- B2 calcium oxide: HSE06 calculated direct band gap 4.766 eV [lab value: CaO (NaCl type, Fm-3m): smallest direct gap = 6.88 eV (single crystal, 2 K, direct gap at X point)]
- In2Al3AsBi4 (R3m, no. 160): vdW-DF-cx (remark: doubtful: it includes the strain energy of another functional's geometry) ΔE_f 0.09 eV per atom
- GdTi2Mn3 (P4/mmm): MACE-MPA-0 (machine-learned potential) (remark: not the ground state) minimum optical phonon frequency ω_min at the Γ point (imaginary modes negative) 65.55 cm-1
- Al2Ru3Ti (Cmmm, no. 65): HSE06 calculated band gap 0.00 eV
- AgCs2Br (P4/mmm, no. 123): SevenNet-l3i5 (machine-learned potential) incompressibility 13 GPa
- B7P2As3Sb2 (R3m, no. 160), (11-20) plane strained biaxially by +3.6%: LAK calculated direct band gap 1.308 eV
- NaIn3P2S2 (P-4m2): PET-OMAD-S (machine-learned potential) ΔE_f -0.52 eV per atom
- NiCuScY (F-43m, no. 216): SevenNet-l3i5 (machine-learned potential) longitudinal sound speed in the polycrystalline material 4.612 km/s, polycrystalline transverse sound velocity 1.941 km/s, θ_D from the mean sound velocity 248.2 K
- ReCaF6 (R-3, no. 148), (11-20) plane strained biaxially by +1%: PBEsol minimum optical phonon frequency ω_min at the Γ point (imaginary modes negative) 20.63 cm-1
- Ge3PO4F3 (P1, no. 1): PBEsol ε(0) 12.5
- tetragonal scheelite bismuth vanadate (I4_1/a, no. 88), (110) plane strained biaxially by -3%: HISS calculated band gap 3.56 eV
- RuNO2F6 (Cmmm, no. 65), under 3 GPa pressure: r2SCAN+D3(BJ) net spin moment 0.30 Bohr magnetons per atom
- LuHOSe (P2_1/m, no. 11): PBEsol θ_D from the mean sound velocity 266.3 K
- ordered AgW1.5Mo1.5O8 (C2, no. 5): SevenNet-l3i5 (machine-learned potential) minimum optical phonon frequency ω_min at the Γ point (imaginary modes negative) 28.20 cm-1
- AlCu2Ba (R-3m, no. 166): vdW-DF2 ΔE_f -0.36 eV per atom
- Bi4Sb2Se3 (P-3m1, no. 164), at the lattice parameters of Bi4As2Se3: HSE06+D3 (remark: without LO-TO splitting) highest-frequency Γ mode without LO–TO splitting 175 cm-1
- NbNi2 (Immm): PBEsol incompressibility 220 GPa
- CuSnAs (P63mc): HSE06 V/N 22.6 A^3/atom
- MgWPt2 (P4/mmm): LDA ΔE_f -0.54 eV per atom
- Al7Co (Fm-3m, no. 225), at the lattice parameters of CoPd7: LDA mean density of states in a window of roughly ±0.2 eV centred on E_F 0.494 states/eV per atom, largest on-site spin moment 0.000 μB
- tantalum pentoxide (Ta2O5) (Pmmn, no. 59), under 20 GPa pressure: HSE06 V/N 12.8 A^3/atom [lab value: Ta2O5 (Pmmm) at ambient pressure: volume = 12.73 Å³/atom (diffraction)]
- Pd2Mo3V3 (R32, no. 155): PBEsol+DMFT calculated band gap 0.00 eV
- Zr3Ti3Ga2P (P-62m): PBEsol ΔE_f -0.81 eV per atom
- LaNiSn2Ge (I4mm): PBEsol C33 134.7 GPa, C44 34.90 GPa, ħω_p (directional average) 3.978 eV, in-plane Drude plasma frequency 4.583 eV, c-axis Drude plasma frequency 2.337 eV, direction-averaged ρλ 22.46 10⁻¹⁶ Ω m²
- Ni4RhTa (F-43m, no. 216), (001) plane strained biaxially by -0.75%: PBEsol V/N 11.7 A^3/atom
- Al5C3N (P6_3mc, no. 186): r2SCAN+D3(BJ)-ATM direction-averaged optical dielectric constant 6.476, static refractive index n(0) averaged over directions 2.545
- InRh4HfMg2 (P4/mmm, no. 123): HSE06 (remark: doubtful: it includes the strain energy of another functional's geometry) ΔE_f -0.94 eV per atom
- ordered Cd0.5Zn1.5SiO4 (R-3m, no. 166): PBEsol θ_D from the mean sound velocity 507.4 K
- V3TaRu2 (P4/mmm): SG4 ΔE_f -0.20 eV per atom
- ordered LiTa0.5Nb0.5Se3 (R3, no. 146): LAK calculated band gap 1.06 eV
- zircon-type LuPO4 (I41/amd), +1.5% uniaxial strain along [001]: r2SCAN average strain perpendicular to the loading direction -0.477 %
- Ni2PrSiGe (Cmcm, no. 63): PET-OMat-S (machine-learned potential) (remark: not the ground state) incompressibility 117 GPa